DFT results

TaNbV2O10 (Pm) by LAK (remark: doubtful) → mh* (harmonic average over directions) 3.487 m_0
Al4P3As (Amm2, No. 38) by DFT (PBEsol) → mh* (harmonic average over directions) 0.302 m_0, highest zone-center phonon frequency of the computed cell 426.4 cm-1
Si2GeO6 (C2, No. 5) by rSCAN (remark: doubtful) → mh* (harmonic average over directions) 3.322 m_0
rhombohedral tungsten disulfide by vdW-DF → mh* (harmonic average over directions) 0.784 m_0; vs lab value: WS2 (single layer, P63/mmc): hole mass = 0.39 m_e (monolayer, film, 300 K, parabolic fit of ARPES bands)
AgAlCl4 (C2/m) by PBE+D3 (remark: doubtful) → mh* (harmonic average over directions) 2.872 m_0
CdGeBr4Cl2, sheet by r2SCAN meta-GGA (remark: doubtful) → mh* (harmonic average over directions) 2.125 m_0
PtSnMoSe6 (R3), sheet, 1 layer by rev-vdW-DF2 → mh* (harmonic average over directions) 0.511 m_0
K9Te3HF2 (P-3m1, No. 164) by DFT (PBE) → mh* (harmonic average over directions) 0.802 m_0
KNaPd4O6 (R3m, No. 160) by SCAN (remark: doubtful) → mh* (harmonic average over directions) 1.132 m_0
chromium silicon telluride (R-3, No. 148), isolated sheet, 2 layers by DFT-LDA → mh* (harmonic average over directions) 0.250 m_0, maximum spin magnetic moment on a single atom 3.474 μB
YInGe2O7 (C2, No. 5) by DFT (PBE) → mh* (harmonic average over directions) 1.488 m_0
In4BrClI2 (Cm, No. 8) by DFT (PBEsol) (remark: doubtful) → mh* (harmonic average over directions) 0.261 m_0
Al2PAs (Pmn21) by rSCAN (remark: doubtful) → mh* (harmonic average over directions) 0.454 m_0
SnGeSe2S2 (C2, No. 5) by PBE+D3(BJ) (remark: doubtful) → mh* (harmonic average over directions) 0.730 m_0
KNaZn2F6 (Fm-3m, No. 225) by DFT (PBEsol) (remark: doubtful) → mh* (harmonic average over directions) 1.119 m_0
Sn2PtSSe5 (Cm, No. 8), isolated sheet, 1 layer by DFT-LDA (remark: doubtful) → mh* (harmonic average over directions) 0.683 m_0
Al5P4As (Imm2, No. 44) by vdW-DF-cx → mh* (harmonic average over directions) 0.450 m_0
GaScO3 (C2/m, No. 12) by DFT (PBE) (remark: doubtful) → mh* (harmonic average over directions) 1.436 m_0
4H-CdI2 (P63mc) by DFT-LDA → mh* (harmonic average over directions) 0.636 m_0
Zn3PbSi2Cl18, isolated sheet by DFT (PBEsol) → mh* (harmonic average over directions) 2.343 m_0
Sb8Te4SeS7 (Pm, No. 6) by DFT-LDA → mh* (harmonic average over directions) 0.522 m_0
beta-GaS (P63/mmc), sheet, 2 layers by r2SCAN+rVV10 → mh* (harmonic average over directions) 3.951 m_0
Sr2OsH6 (Fm-3m, No. 225) by DFT (PBE) (remark: doubtful) → mh* (harmonic average over directions) 5.120 m_0
Na4Ag4Se2TeS (I4mm, No. 107) by PW91 (remark: doubtful: the gap is so narrow that the bands may be inverted) → mh* (harmonic average over directions) 0.155 m_0
Sn3Ge5S4Se4 (Pm, No. 6) by GLLB-SC (remark: doubtful: differences from other cells or methods may come from unequal k-meshes, smearings or other settings) → mh* (harmonic average over directions) 0.655 m_0
Sn2GeSe6 (C2/m), sheet, 1 layer by r2SCAN+D3(BJ) → mh* (harmonic average over directions) 0.379 m_0
Al2AsSb (P-4m2) by DFT (PBEsol) → mh* (harmonic average over directions) 0.188 m_0
Sn4TeS3Se4 (P3m1), sheet, 2 layers by revPBE+D3(BJ) → mh* (harmonic average over directions) 0.848 m_0
hafnium titanate (I41md, No. 109) by DFT (PBEsol) → mh* (harmonic average over directions) 2.173 m_0
In4Te3S3 (P1, No. 1) by DFT (PBEsol) (remark: doubtful) → mh* (harmonic average over directions) 0.294 m_0
SnSiO4 (P21, No. 4) by DFT (PBEsol) → mh* (harmonic average over directions) 4.577 m_0, polycrystalline shear modulus in the Voigt-Reuss-Hill approximation 25.06 GPa, E_VRH 56.54 GPa, ν_VRH 0.128, isotropic aggregate VP 3.847 km/s, speed of sound (shear waves, polycrystal) 2.513 km/s
InGa5P3Sb2As (Pm, No. 6) by PBE+SOC → mh* (harmonic average over directions) 0.084 m_0